At the r2SCAN level, hexagonal PbAgSr (P63/mmc, No. 194) shows a formation energy of -0.45 eV/atom. According to r²SCAN+rVV10, rhombohedral Bi2AgCs4Fr (R-3m, No. 166) has a formation energy of -0.48 eV/atom. At the r²SCAN+rVV10 level, rhombohedral calcium monouranate shows a formation energy of -3.52 eV/atom. Experiment gives it a formation enthalpy of -1998.3 kJ/mol (298 K). At the r²SCAN+U level, orthorhombic Co2AsO3Cl (Ama2, No. 40) shows a formation energy of -1.25 eV/atom. According to r2SCAN, cubic Al16Ni7Ti6 (Fm-3m, No. 225) has a formation energy of -0.60 eV/atom. At the HSE06 level, rhombohedral PdCaF6 (R-3, No. 148) shows a formation energy of -2.41 eV/atom. At the r²SCAN+rVV10 level, alpha-lithium boronitride shows a formation energy of -0.98 eV/atom. Measurements on Li3BN2 (P42/mnm) find a formation enthalpy of -534.5 kJ/mol, or -0.9233 eV/atom (high-temperature oxide melt drop solution calorimetry). According to r²SCAN+U, Sr2FeO2(BO3) (P-421m) has a formation energy of -2.73 eV/atom. At the r2SCAN level, orthorhombic SnScCuSe3 (Ama2, No. 40) shows a formation energy of -0.99 eV/atom. At the r2SCAN level, TiVRuGa (F-43m) shows a formation energy of -0.51 eV/atom. At the r²SCAN+rVV10 level, cubic Tl3OBr (Pm-3m, No. 221) shows a formation energy of -0.51 eV/atom. According to r2SCAN, orthorhombic AuCa3 (Pnma, No. 62) has a formation energy of -0.50 eV/atom. At the r2SCAN level, triclinic Mo2CaO7 (P-1, No. 2) shows a formation energy of -2.43 eV/atom. At the r2SCAN level, cubic GaVNi2 (Fm-3m, No. 225) shows a formation energy of -0.30 eV/atom. According to PBE, hexagonal NbCsI3 (P63/mmc, No. 194) has a formation energy of -0.80 eV/atom. At the PBE level, aragonite-type neodymium borate shows a formation energy of -3.02 eV/atom.